OsCoSn4 [I422, no. 97] / DFT (PBEsol) / ΔHf -0.05 eV/atom
orthorhombic SiS2 / r²SCAN+D3(BJ) / volume 24.1 Å³/atom [lab value: volume = 24.65 Å³/atom (diffraction)]
InGaSSe2, sheet / r²SCAN+D3(BJ) / calculated energy gap 0.90 eV
Ba4CuAuAs2 [P4/mmm], 1 + 1 superlattice / hybrid DFT (HSE06) / D_calc 6.301 g/cc / avg. NN distance rNN 3.449 Å / unit-cell edge length a 5.631 Å / cell parameter along the c axis 7.977 Å / average distance from Au to its 8 nearest neighbors 3.452 Å / average distance from Cu to its 8 nearest neighbors 3.449 Å
GaTeSiAs, sheet, bilayer, one layer rotated by 180°, Te directly above As / SevenNet-0+D3(BJ) (machine-learned potential) / adhesion energy between the two layers 0.226 J/m²
Sc4Te2SeS [R3m, no. 160], 1:1 superlattice / DFT (r2SCAN) / calculated energy gap 0.00 eV
Mg4SSe3 [I-42m, no. 121] / GLLB-SC / average electron effective mass 0.26 m₀
Lu2NbVCo8 [P-4m2, no. 115], 1:1 superlattice / DFT (r2SCAN) (remark: doubtful) / ΔHf -0.07 eV/atom
Zr2Mn2Zn6CuHg [R3m, no. 160], 2:2 superlattice / DFT (PBEsol) / net magnetic moment μ 0.25 μB/atom
AlGaN2 [P3m1], 1 + 1 superlattice / vdW-DF-cx / average electron effective mass 0.22 m₀
BaSrCaIn2Sb4 [Cm], 1 + 1 superlattice / MACE-MPA-0 (machine-learned potential) / elastic Debye temperature θD 151.8 K
ScSb [P63/mmc] / DFT (PBEsol) / volume 24.8 Å³/atom [lab value: ScSb (Fm-3m): volume = 25.14 Å³/atom (diffraction)]
MnFeNi4GaSi [P4mm, no. 99], 2:2 superlattice / DFT (r2SCAN) (remark: doubtful: it relaxed to a cell whose proportions differ from the given one's by over 8%) / DOS near EF (about ±0.4 eV) 0.585 states/eV per atom / DOS spin polarization near EF -39.42 % / maximum local spin moment 3.772 Bohr magnetons
V2Ru2CoNiPt2 [Pmmm, no. 47], 1:1 superlattice / DFT (PBEsol) / volume 12.7 Å³/atom
LaBr2I [P21/m] / revTPSS (remark: doubtful: it includes the strain energy of another functional's geometry) / ΔHf -2.02 eV/atom
BSe, sheet, two layers, turned 180°, Se over a hollow / HSE06+D3 (remark: doubtful: two programs disagree under rVV10) / spacing d between monolayer centers in the bilayer 7.388 Å
Hf4ZnSn [P4/nmm, no. 129], 2:2 superlattice / MACE-MPA-0 (machine-learned potential) / volume 20.9 Å³/atom
Ba2CuAgSb2 [P-3m1], 2 + 2 superlattice / DFT (PBEsol) / volume 29.3 Å³/atom
Cs3RbSn4Bi4 [Cm, no. 8] / DFT (r2SCAN) / volume 43.4 Å³/atom
Li2PbPH [Cmcm, no. 63] / SCAN / DOS near EF (about ±0.4 eV) 0.107 states/eV per atom
SrY2Se2S2 [P2/m, no. 10], 1:1 superlattice / DFT (PBEsol) (remark: doubtful) / average electron effective mass 0.41 m₀
LiLa2AuO2TeS [Pmm2, no. 25], 1:1 superlattice / hybrid DFT (HSE06) / average electron effective mass 0.34 m₀
Mn2NiPdAl4 [Pmmm, no. 47], 2:2 superlattice / MACE-MPA-0 (machine-learned potential) / volume 13.1 Å³/atom
YGa2Sb [P4/mmm, no. 123] / DFT (r2SCAN) / ΔHf -0.52 eV/atom
Ti2SnP [P63/mmc] / TPSS / DOS near EF (about ±0.4 eV) 0.723 states/eV per atom
CsBrCl2 [R-3m] / hybrid DFT (HSE06) / volume 35.2 Å³/atom
In2SeS, sheet, two layers, parallel, S over In / r²SCAN+rVV10 (remark: doubtful) / ionization potential (IP) 5.98 eV
MgP2 [I4122] / DFT-LDA / calculated energy gap 1.15 eV
Fe4Pt6CoNi [P4/mmm, no. 123], 1:1 superlattice / PBEsol+DMFT / maximum long-time d-shell magnetic moment in the paramagnetic phase 2.668 Bohr magnetons / highest instantaneous on-site magnetic moment of the d electrons 2.873 Bohr magnetons
Mg2C [Fm-3m, no. 225] / PBEsol+D3 / aggregate compressional wave velocity VP 9.248 km s⁻¹ / vt (polycrystal) 5.850 km s⁻¹ / elastic Debye temperature θD 807.7 K
Ti2WAl2Ga [C2/m, no. 12] / DFT (r2SCAN) / D_calc 6.972 g/cc / avg. NN distance rNN 2.689 Å / unit-cell edge length a 8.776 Å / cell length b 5.116 Å / cell parameter along the c axis 5.181 Å / lattice angle β of the conventional cell 124.3 deg
Ag2CuNiIn4 [P-6m2], 2 + 2 superlattice / WC / DOS near EF (about ±0.4 eV) 0.414 states/eV per atom